Formula & Space group & Case & observed & Theory & Result \\
\hline
ReO3-type tungsten trioxide & - & nitrogen substitutional on oxygen, 1 in 24 & - & GGA-PBE & lattice constant a 3.829 Å; average of the 2 shortest interatomic distances from the doping site 1.930 Å; ΔV/V (per-atom volumes) 0.598 % \\
CdInAlO$_4$ & Imma & neutral aluminum vacancy, 28-atom cell & - & GGA-PBEsol & net spin magnetic moment per cell 3 Bohr magnetons; largest local spin magnetic moment μ$_{spin}$ 0.411 Bohr magnetons \\
BaSrZr$_2$O$_6$ & I-42m & - & - & MACE-MPA-0+D3(BJ) (machine-learned potential) & volume 14.6 Å^3/atom \\
Hf$_3$Ti$_2$N$_5$ & C2/m & - & - & GGA-PBE & lattice constant a 10.42 Å; lattice parameter b 3.150 Å; lattice parameter c 7.695 Å \\
MgZnSi$_2$N$_4$ & Pc & - & - & GGA-PBE & E$_{mix}$ (ref. MgSiN$_2$ and ZnSiN$_2$, both Pna21) -4.191 meV/atom \\
Al2NP & R3m & (11-20) surface, 6.9 Å film & - & HSE & calculated bandgap energy 2.22 eV \\
ScInGeSiO$_7$ & P1 & - & - & GGA-PBE & electron effective mass m* 0.44 m_0 \\
Mn2FeGe & Ama2 & (100) surface, 8.3 Å film & - & GGA-PBE & surface energy γ 1.82 J/m² \\
CuNi$_3$Sn$_2$ & Immm & - & - & MACE-MPA-0 (machine-learned potential) & lowest zone-centre optic mode frequency (negative when imaginary) 80.66 cm-1 \\
YScInN3 & C2/m & - & - & r²SCAN & volume 13.0 Å^3/atom \\
Na$_6$MnCl$_8$ & Fm-3m & - & - & GGA-PBE & enthalpy of formation -1.71 eV/atom \\
NaAgH2F4 & C2/m & (010) surface, 7.0 Å film & - & HSEsol & calculated minimum direct band gap 4.737 eV \\
orthorhombic bismuth selenide & Pnma & - & volume = 28.11 Å³/atom (diffraction) & MACE-MPA-0 (machine-learned potential) & volume 30.1 Å^3/atom \\
HfZrS$_2$Te$_2$ & - & free-standing 2D crystal & - & AM05 & E$_{vac}$ − E$_F$ 5.04 eV \\
Pt3Ni5Si4 & P3m1 & - & - & SevenNet-0 (machine-learned potential) & enthalpy of formation -0.55 eV/atom \\
CrSBr (chromium sulfide bromide) & Pmmn & free-standing 2D crystal, 2 layers & - & rev-vdW-DF2 & conduction band minimum below the vacuum level 5.54 eV \\